At the r²SCAN level, Cd3Be3S5Se (P3m1) (-1% uniaxial strain along [0001]) shows a mean transverse strain ε_trans of 0.348 %.

According to PET-OMat-S (machine-learned potential), Zn2AsBr (R3m) (remark: doubtful: it relaxed to a cell whose proportions differ from the given one's by over 8%) has a c44 of 12.46 GPa.

At the PET-OMAD-S (machine-learned potential) level, ZrGe3Si2N8 (C2) (+3% biaxial strain in the (001) plane) shows an E(ε) − E(0) of 19.99 meV per atom and an average in-plane normal stress (+ tensile, − compressive) of 9.199 GPa.

According to PET-OMAD-S (machine-learned potential), Y₂NP (R3̄m, no. 166) (uniaxial strain ε = +0.8% along [11̄00]) has an E(ε) − E(0) of 0.500 meV per atom and a tension-positive uniaxial stress of 1.180 GPa.

At the WC level, a sheet of MoS2 (+2.4% biaxial strain in its plane) shows an electron affinity χ of 4.59 eV.

At the LDA level, Hf₃CN₂ (C2/m, no. 12) (C2/m site ordering, fraction of unlike pairs = 44%) shows a density of states N(E) averaged over approximately E_F ± 0.4 eV of 0.238 states/eV per atom and an energy per atom referenced to the C2/m-ordered phase with 50% unlike pairs of -0.491 meV per atom.

At the LDA level, a two-dimensional (2D) nanosheet of BiSbS₃ shows a lowest zone-center optical phonon frequency (negative if imaginary) of 52.66 cm-1.

According to GGA-PBEsol, Ni₂AuIn₃ (Cccm, no. 66) (pressure: 2.5 GPa) has a density of states N(E) averaged over approximately E_F ± 0.4 eV of 0.437 states/eV per atom.

According to LDA, InGa₂Sb₃ (P3m1, no. 156) (remark: without LO-TO splitting) has an ω_max(Γ) of 219 cm-1.

According to GGA-PBEsol, BaMoP₂O₈ (C2/m, no. 12) ((001) biaxial strain, ε = +0.8%) has a mean atomic volume of 14.3 Å³ per atom. When unstrained BaMoP2O8 (C2/m) is measured, the volume is 14.06 Å³/atom (diffraction).

At the GGA-PBEsol level, SnGe (R-3m) (-1.5% biaxial strain in the (0001) plane) shows a mean atomic volume of 27.9 Å³ per atom.

According to WC, ZrSi₂N₄ (P2₁/m, no. 11) has a calculated min. direct gap of 1.890 eV.

According to r²SCAN, orthorhombic barium metatitanate ((100) biaxial strain, ε = +2%) has a calculated min. direct gap of 3.459 eV. In experiments on unstrained BaTiO3 (tetragonal, P4mm), the smallest direct gap is 3.05 eV (single crystal, 298 K, from k^2 extrapolation, optical absorption edge).

According to r²SCAN, ZnGaAlO₄ (Imma, no. 74) ((100) biaxial strain, ε = +4.5%) has a lattice constant a of 5.616 Å, a b lattice parameter of 6.108 Å, a cell length c of 8.603 Å, a calculated density of 5.088 g cm⁻³, a mean nearest-neighbor separation of 1.967 Å and a shortest O–neighbor distance in the first coordination shell of 1.932 Å.

At the HSE level, LiIO3 (P63) shows a calculated min. direct gap of 4.936 eV.

At the GGA-PBE level, HfZrNbN₃ (P3m1, no. 156) ((0001) biaxial strain, ε = +1%) shows a strain perpendicular to the (0001) plane of -0.898 %.